Computed values

DFT (r2SCAN) run on orthorhombic MgTa2S4 (Pnnm) finished: mass per unit volume = 6.79 g cm⁻³, energy relative to competing phases = 24 meV atom⁻¹, cohesive energy = 5.56 eV per atom
G₀W₀@r²SCAN run on rhombohedral KZnCrO3 (R3m), start: r²SCAN finished: r2SCAN+G0W0 band gap = 3.70 eV, minimum spin-conserving direct band gap (r2SCAN+G0W0) = 3.79 eV, splitting between majority- and minority-spin conduction band minima in r²SCAN-based G0W0 = 0.11 eV, VBM spin splitting from G0W0 with an r2SCAN starting point = 1.21 eV
hybrid DFT (HSE06) run on tetragonal BeMnSiO4 (I-4) finished: electronic band gap at the HSE06 level = 4.92 eV
DFT (PBE) run on tetragonal CuGaI4 (I-4) finished: volume = 41.5 A^3/atom; vs measured: volume = 35.91 Å³/atom (diffraction)
AFQMC on cohesion (with the RPA's size correction) run on rock-salt PbTe finished: auxiliary-field QMC cohesive energy E_coh = 3.26 eV per atom, relative correlation contribution to the cohesive energy = 60 %; vs measured: cohesive energy = 465 kJ/mol (heats of formation)
hybrid DFT (HSE06) run on triclinic Na3LiRe4O16 (P-1) finished: volume = 16.9 A^3/atom
r²SCAN+U run on tetragonal Rb4Mn3F11 (P4/mmm) finished: mass per unit volume = 3.98 g cm⁻³, energy relative to competing phases = 18 meV atom⁻¹, electronic density of states at the Fermi level N(E_F) = 0.13 per eV per atom
r²SCAN+rVV10 run on Zr2N2Se (P-3m1) finished: magnetic moment = 0.00 μB/atom
PBEsol+U+V (U and V by linear response) run on Ni2O(SO4) (I41/amd), element: Ni finished: PBEsol+U+V max. site moment = 1.69 μ_B
r²SCAN+rVV10 run on rhombohedral LuAuO2 (R-3m) finished: mass per unit volume = 10.87 g cm⁻³, cohesive energy = 5.96 eV per atom
DFT (PBE) run on hexagonal MnIr (P63/mmc) finished: mass per unit volume = 15.03 g cm⁻³, energy relative to competing phases = 170 meV atom⁻¹, cohesive energy = 5.77 eV per atom, electronic density of states at the Fermi level N(E_F) = 0.95 per eV per atom
DFT (r2SCAN) run on Sr3O2I2 (Pnma) finished: volume = 32.8 A^3/atom
r²SCAN+rVV10 run on LiMnBi (P4/nmm) finished: mass per unit volume = 6.88 g cm⁻³, energy relative to competing phases = -36 meV atom⁻¹, cohesive energy = 2.88 eV per atom
DFT (PBE) run on orthorhombic Ac2O2Se (Pnma) finished: computed bandgap = 2.56 eV
r²SCAN+D4 run on B4H4S6 (P-1) finished: formation energy = -0.26 eV per atom
r²SCAN+rVV10 run on trigonal Gd2AsI2 (P-3m1) finished: formation energy = -1.69 eV per atom
r²SCAN+U run on rhombohedral Ba3LaFeO5 (R3m) finished: maximum local magnetic moment = 2.69 μ_B, net magnetization = 0.00 T, E(lowest non-FM order) − E(FM) = -5 meV per magnetic atom
DFT (PBEsol) run on SrLu2O4 (Pnma) finished: computed bandgap = 3.45 eV
DFT (r2SCAN) run on cubic Sc2IrCu (Fm-3m) finished: mass per unit volume = 8.58 g cm⁻³, energy relative to competing phases = -16 meV atom⁻¹, cohesive energy = 5.51 eV per atom, electronic density of states at the Fermi level N(E_F) = 0.52 per eV per atom
DFT (r2SCAN) run on hexagonal Li2SrCa2O4 (P63/mmc) finished: formation energy = -2.71 eV per atom
r²SCAN+rVV10 run on triclinic Na3Ni11Co3O28 (P1) finished: mass per unit volume = 4.35 g cm⁻³, energy relative to competing phases = 7 meV atom⁻¹, cohesive energy = 4.54 eV per atom, electronic density of states at the Fermi level N(E_F) = 0.25 per eV per atom
DFT (r2SCAN) run on orthorhombic Ba5PdPbSi (Fmmm) finished: formation energy = -0.57 eV per atom
r²SCAN+rVV10 run on rhombohedral RbTl2WO3F3 (R3) finished: volume = 18.0 A^3/atom
r²SCANh run on monoclinic HfW2O8 (C2/c) finished: formation energy = -2.67 eV per atom
r²SCAN+rVV10 run on orthorhombic KMgCl3 finished: formation energy = -2.28 eV per atom
DFT (r2SCAN) run on LiAg2PS4 (I-42m) finished: computed bandgap = 2.01 eV
DFT (r2SCAN) run on monoclinic NaSr2IO6 (P21/c) finished: formation energy = -1.99 eV per atom
DFT (r2SCAN) run on Na2Pb2O5 (C2/m) finished: magnetic moment = 0.00 μB/atom
DFT (r2SCAN) run on orthorhombic LiLu3Mg2Ga3 (Amm2) finished: mass per unit volume = 7.05 g cm⁻³, energy relative to competing phases = -3 meV atom⁻¹, cohesive energy = 3.44 eV per atom, electronic density of states at the Fermi level N(E_F) = 0.46 per eV per atom
r²SCAN+D4 run on triclinic (C2H4O2)2(Cl2) (P-1) finished: computed minimum direct energy gap = 3.54 eV
DFT (r2SCAN) run on tetragonal Zr4CrSi3 (I4/mcm) finished: magnetic moment = 0.00 μB/atom
DFT (r2SCAN) run on orthorhombic Li3CaAsTe (Pmc21) finished: mass per unit volume = 3.44 g cm⁻³, energy relative to competing phases = 42 meV atom⁻¹, cohesive energy = 3.17 eV per atom